Computed values

Calculations on Ge₆SiO₈ (space group P6₃mc) with r2SCAN0 yield a theoretical smallest valence-to-conduction band gap at the same k-point of 4.743 eV.

Calculations on B3 AlSb with mBJ (remark: doubtful) yield an effective mass of electrons of 0.20 m_0. In experiments on AlSb (F-43m), the electron mass is 0.39 m_e (300 K).

Calculations on zinc-blende Sn₀.₅Ge₀.₅ with PW91 yield a density of states N(E) averaged over approximately EF ± 0.2 eV of 0.045 states/eV per atom.

Calculations on 2H-SnS₂ (-2.4% equibiaxial strain in (0001)) with PBE+D3(BJ) yield a cell parameter a of 3.579 Å, a cell length c of 5.914 Å, a D_calc of 4.627 g/cm³, a nearest-neighbor distance averaged over all atoms of 2.559 Å, a minimum first-shell distance around S of 2.559 Å and a maximum distance from S to its first-shell neighbors of 2.559 Å. In experiments on unstrained SnS2 (P-3m1), a = 3.651, c = 5.904 Å (single crystal, vapor transport, 750-700 C, X-ray diffraction) and the density is 4.49 g/cm³.

With revTPSS, we obtain for ZrGe (space group Pnma) a theoretical bandgap energy of 0.0 eV. Experiment gives it a band gap of 0 eV (metallic, no gap).

With LDA, we obtain for cubic perovskite RbGeI₃ (0.5 GPa) an atomic volume of 37 A^3/atom. As measured, RbGeI3 (Pm-3m) at ambient pressure has a volume of 43.07 Å³/atom (diffraction).

Calculations on CsTlBr3 (space group Pm-3m) (+3% uniaxial strain along [110], other dimensions held) with PBE+D4 yield a density of states N(E) averaged over approximately EF ± 0.2 eV of 0.239 states/eV per atom, an energy relative to the unstrained structure of 3.112 meV per atom and a uniaxial stress (+ tensile, − compressive) of 0.812 GPa.

With SevenNet-0 (machine-learned potential), we obtain for Y₃TlZnP₄ (space group P-43m) (+0.8% uniaxial deformation along [111]) an atomic volume of 30 A^3/atom.

With PBEsol, we obtain for Ta₂ZrC₃ (space group I4/mmm) an atomic volume of 11 A^3/atom.

Calculations on ordered HgSe₀.₇₅Te₀.₂₅ (space group P3m1) with Stillinger-Weber (force field) yield an atomic volume of 29 A^3/atom.

Calculations on Cd₂HgS₂Se (space group Imm2) with PBEsol yield a lowest zone-centre optic mode frequency (negative when imaginary) of 29.15 cm⁻¹.

Calculations on ZrWO5 (space group I4mm) (on the lattice of TiWO5) with PBE (remark: doubtful) yield a directionally averaged hole effective mass (harmonic mean) of 1.501 m_0.

With PBEsol, we obtain for ZrMoP (space group P-62m) (-0.8% equibiaxial strain in (0001)) a strain perpendicular to the (0001) plane of 0.639 %.

With PBE, we obtain for Ir₆GeSi₂ (space group P-62m) an atomic volume of 15 A^3/atom.

Calculations on ordered Cd₀.₅Hg₀.₅S (space group P-4m2) with PBEsol (remark: without LO-TO splitting) yield a maximum zone-center phonon frequency (no LO-TO splitting) of 278 cm⁻¹.

Calculations on TaMoS₂Se₂ (space group P-6m2) with rev-vdW-DF2 yield an E_form of -0.9 eV/atom.

Calculations on PbTiO₃ (space group Amm2) with PBE yield a cell parameter a of 3.913 Å, a lattice parameter b of 5.694 Å, a cell length c of 5.852 Å, a D_calc of 7.719 g/cm³, a nearest-neighbor distance averaged over all atoms of 1.986 Å and a minimum first-shell distance around Pb of 2.435 Å. Measurements on PbTiO3 (P4mm) find a density of 7.9 g/cm³ (single crystal).

Calculations on Na₂SrGeS₄ (space group I-42m) (+3% uniaxial deformation along [001]) with r²SCAN yield a mean ε_trans of -0.848 %.

Calculations on a sheet of ZrMoTe4 with HSE06 yield a theoretical bandgap energy of 0.0 eV.

With r²SCAN, we obtain for NaBaSnBiO₆ (space group F-43m) (remark: doubtful: it includes the strain energy of another functional's geometry) an E_form of -1.8 eV/atom.

Calculations on Pb₂TiRuO₆ (space group P4/mmm) with PBEsol yield an atomic volume of 12 A^3/atom.

Calculations on Na₂WO₄ (space group Fd-3m) (-4.5% uniaxial deformation along [111]) with PBEsol yield a theoretical bandgap energy of 5.0 eV.

Calculations on FePt₂Co (space group P4/mmm) with PBEsol yield a D_calc of 15.92 g/cm³, a nearest-neighbor distance averaged over all atoms of 2.642 Å, a cell parameter a of 3.774 Å, a cell length c of 3.699 Å and an average distance from the Co site to its 12 nearest neighbors of 2.651 Å.

Calculations on Sr2MoCrO6 (space group P4/mmm) (+2% biaxial strain in the (001) plane, other dimensions held) with PET-OMat-S (machine-learned potential) (remark: not the ground state) yield an energy relative to the unstrained structure of 10.66 meV per atom and a ⟨σ∥⟩ (tension positive) of 6.448 GPa.